DFT results

- Fe3Ir2PdNi6 (space group Pmm2, No. 25), (001)-plane biaxial strain: +2.4%: r²SCAN net moment 1.26 μB per atom
- YAl3O6 (space group R-3, No. 148): PBEsol elastic constant C13 67.60 GPa, elastic constant C33 301.2 GPa, elastic constant C44 71.61 GPa, Poisson's ratio (Hill average) 0.255, longitudinal speed of sound in a polycrystal 8.696 km/s, transverse speed of sound in a polycrystal 4.987 km/s
- Y2ZrN3 (space group P-3m1, No. 164): r²SCAN lattice constant a 3.367 Å, lattice constant c 8.323 Å, density 6.321 g/cm³, mean distance to the nearest neighbour 2.359 Å
- SrPd2In (space group Pmma, No. 51): SevenNet-l3i5 (machine-learned potential) (remark: doubtful: it relaxed to a cell whose proportions differ from the given one's by over 8%) energy relative to the P63/mmc structure 47.35 meV/atom
- Ti4Ru3Cu (space group C2/m, No. 12): BEEF-vdW density of states within about 0.4 eV of the Fermi level 0.623 states/eV per atom
- Lu2Re2C3 (space group C2/m, No. 12): MGGAC density of states within about 0.2 eV of the Fermi level 0.311 states/eV per atom
- Y2Pd3ZnSi4 (space group P-4m2, No. 115), +2% equibiaxial strain in (001), other strain components zero: HSE06 density of states within about 0.2 eV of the Fermi level 0.246 states/eV per atom, energy relative to the unstrained cell 10.78 meV/atom, mean in-plane stress, positive in tension 4.881 GPa
- BaLa2SnO6 (space group R-3, No. 148): WC elastic constant C13 35.79 GPa, elastic constant C33 123.0 GPa, elastic constant C44 29.29 GPa, Poisson's ratio (Hill average) 0.307, longitudinal speed of sound in a polycrystal 4.805 km/s, transverse speed of sound in a polycrystal 2.536 km/s
- YNbN2 (space group P3m1, No. 156), P3m1-type order, 25% pairs of dissimilar atoms: HSE06 theoretical band gap 0.00 eV
- In5AlP6 (space group Pm, No. 6): vdW-DF (remark: doubtful: it includes the strain energy of another functional's geometry) energy of formation -0.29 eV per atom
- MgPbZn2Te4 (space group Amm2, No. 38): HSE06 theoretical band gap 0.90 eV
- MgMoN2 (space group P63/mmc, No. 194): DD-RSH-CAM onset of strong absorption (10 per μm) 2.898 eV, reflectance at 589 nm 31.13 %, refractive index at 589 nm 3.524, extinction coefficient at 589 nm 0.000, refractive index at 193 nm 3.097, extinction coefficient at 193 nm 1.859
- CdCo7O8 (space group P3m1, No. 156): PBEsol (remark: not the ground state) volume 11.4 Å³ per atom
- wurtz-kesterite Cu2ZnSiS4, uniaxial strain ∥ [100]: -0.5%: PBEsol volume 17.5 Å³ per atom [experiment: unstrained Cu2ZnSiS4 (Pmn21): volume 18.26 Å³/atom (296 K, diffraction)]
- Mg3MoN4 (space group Pmn21, No. 31): PBEsol+DMFT largest lasting moment of a d shell in the paramagnet 0.029 μB, largest instantaneous moment of a d shell 1.648 μB
- Cs2TaSBr5 (space group I4mm, No. 107): PET-OMAD-S (machine-learned potential) elastic constant C44 6.89 GPa, Poisson's ratio (Hill average) 0.278, longitudinal speed of sound in a polycrystal 2.017 km/s, transverse speed of sound in a polycrystal 1.117 km/s, elastic Debye temperature 115.3 K